{"formula": "ZnCa₂As₂", "sg": "I4/mmm, no. 139", "xc": "PBE+D3(BJ)", "volume [Å³ per atom]": 27.3}
{"formula": "ZrCu", "sg": "Cm, no. 8", "case": "(010) biaxial strain, ε = -3%", "xc": "PET-OMAD-S (machine-learned potential)", "volume [Å³ per atom]": 16.5}
{"formula": "CsRbClI", "sg": "R3m", "xc": "GGA-PBE", "volume [Å³ per atom]": 48.1}
{"formula": "Mg3Zn4O7", "sg": "Cm", "case": "Cm order with 43% unlike pairs", "xc": "GGA-PBEsol", "volume [Å³ per atom]": 11.9}
{"formula": "SnHgSe₃", "sg": "P3m1, no. 156", "case": "uniaxial strain ε = +3.6% along [112̄0]", "xc": "PBE+D3(BJ)", "volume [Å³ per atom]": 25.5}
{"formula": "ordered Ge₀.₅Si₀.₅O₂", "sg": "Cmmm, no. 65", "case": "uniaxial strain ε = -0.8% along [100]", "xc": "PET-OMAD-S (machine-learned potential)", "volume [Å³ per atom]": 8.6}
{"formula": "ordered Cd₀.₅Zn₀.₅O", "sg": "Pmc2₁, no. 26", "case": "uniaxial strain ε = +3% along [001]", "xc": "RPBE", "volume [Å³ per atom]": 15.1}
{"formula": "Al₂Pd", "sg": "Fm3̄m, no. 225", "xc": "GGA-PBE", "volume [Å³ per atom]": 17.5}
{"formula": "TlKI₂", "sg": "P3̄m1, no. 164", "xc": "DFT-LDA", "volume [Å³ per atom]": 39.5}
{"formula": "In2Ga2Al3P7", "sg": "I-4m2", "xc": "PET-OMAD-S (machine-learned potential)", "volume [Å³ per atom]": 21.7}
{"formula": "PtSnVSe₆", "sg": "P3m1, no. 156", "case": "uniaxial strain ε = +0.5% along [112̄0]", "xc": "rev-vdW-DF2", "volume [Å³ per atom]": 22.6}
{"formula": "Al4GeO8", "sg": "C2/m", "xc": "GGA-PBEsol", "volume [Å³ per atom]": 10.0}
{"formula": "Ga₃In₅P₃Sb₅", "sg": "Pm, no. 6", "case": "(100) biaxial strain, ε = +2.4%", "xc": "GGA-PBEsol", "volume [Å³ per atom]": 29.5}
{"formula": "wolframite-type nickel tungsten oxide", "case": "treated as non-magnetic", "xc": "GGA-PBEsol", "volume [Å³ per atom]": 10.2, "experiment": "NiWO4 (P2/c): volume 10.65 Å³/atom (diffraction)"}
{"formula": "ReVS₂Te₂", "sg": "P6̄m2, no. 187", "xc": "rev-vdW-DF2", "volume [Å³ per atom]": 21.3}
{"formula": "fluorite-type cobalt disilicide", "case": "(001) biaxial strain, ε = -3%", "xc": "r²SCAN", "volume [Å³ per atom]": 12.2, "experiment": "unstrained CoSi2 (Fm-3m): volume 12.87 Å³/atom (diffraction)"}
{"formula": "CoMo₂S₄", "sg": "C2/m, no. 12", "case": "(010) biaxial strain, ε = -0.75%", "xc": "GGA-PBE", "volume [Å³ per atom]": 15.1, "experiment": "unstrained CoMo2S4 (C2/m): volume 15.82 Å³/atom (diffraction)"}
{"formula": "ZnCa₂N₂", "sg": "I4/mmm, no. 139", "xc": "PET-MAD-S 1.6 (machine-learned potential)", "volume [Å³ per atom]": 15.9, "experiment": "volume 16.26 Å³/atom (diffraction)"}
{"formula": "Heusler MgNi2In", "sg": "Fm-3m", "xc": "GGA-PBEsol", "volume [Å³ per atom]": 14.3}
{"formula": "cubic lanthanum aluminium oxide", "sg": "Pm3̄m, no. 221", "case": "under 12 GPa", "xc": "DFT-LDA", "volume [Å³ per atom]": 10.0, "experiment": "LaAlO3 (Pm-3m) at ambient pressure: volume 11.11 Å³/atom (diffraction)"}
{"formula": "Co₄Fe₃NdO₁₂", "sg": "P1, no. 1", "xc": "PBE+U", "volume [Å³ per atom]": 10.6}
{"formula": "elemental selenium", "sg": "P3₁21, no. 152", "case": "(0001) biaxial strain, ε = +0.75%", "xc": "PBE+D3(BJ)", "volume [Å³ per atom]": 24.5, "experiment": "unstrained Se (P3121): volume 27.26 Å³/atom (diffraction)"}
{"formula": "cubic aluminium trifluoride", "xc": "r²SCAN", "volume [Å³ per atom]": 11.6, "experiment": "AlF3 (R-3c): volume 10.92 Å³/atom (diffraction)"}
{"formula": "zinc orthosilicate", "sg": "I4̄2d, no. 122", "case": "(001) biaxial strain, ε = -0.75%", "xc": "GGA-PBE", "volume [Å³ per atom]": 11.8, "experiment": "unstrained Zn2SiO4 (R-3): volume 12.52 Å³/atom (diffraction)"}
{"formula": "rutile SnO2", "sg": "P42/mnm", "case": "-2% biaxial strain in the (110) plane", "xc": "r²SCAN", "volume [Å³ per atom]": 11.7, "experiment": "unstrained SnO2 (P42/mnm): volume 11.97 Å³/atom (diffraction)"}
{"formula": "ordered In₀.₇₅Al₀.₂₅P", "sg": "R3m, no. 160", "case": "(0001) biaxial strain, ε = -2%", "xc": "PET-OMAD-S (machine-learned potential)", "volume [Å³ per atom]": 23.4}
{"formula": "GeSi2O6", "sg": "C222", "case": "at 3 GPa", "xc": "GGA-PBE", "volume [Å³ per atom]": 14.5}
{"formula": "ordered Sn₀.₅Ge₀.₅Se", "sg": "P4/mmm, no. 123", "xc": "DFT-LDA", "volume [Å³ per atom]": 23.4}
{"formula": "Li₆SbPTe₈", "sg": "Amm2, no. 38", "xc": "PET-OMat-S (machine-learned potential)", "volume [Å³ per atom]": 28.1}
{"formula": "TaBiSn₂O₆", "sg": "P4/mmm, no. 123", "xc": "GGA-PBEsol", "volume [Å³ per atom]": 14.8}
{"formula": "SnSi₁₁", "sg": "R3, no. 146", "xc": "SevenNet-l3i5 (machine-learned potential)", "volume [Å³ per atom]": 21.5}
{"formula": "ScPb2NbO6", "sg": "Pmm2", "xc": "r²SCAN", "volume [Å³ per atom]": 13.9}